First-principles data

| Crystal | Space group | Case | Functional | Volume per atom [Å^3/atom] | measured |
|---|---|---|---|---|---|
| SbSeCl | Cmc2$_1$ | - | r²SCAN+D3(BJ)-ATM | 28.3 | - |
| anatase TiO2 | I41/amd | +1.6% biaxial strain in the (001) plane | DFT (PBEsol) | 11.4 | unstrained TiO2 (I41/amd): volume = 11.36 Å³/atom (diffraction) |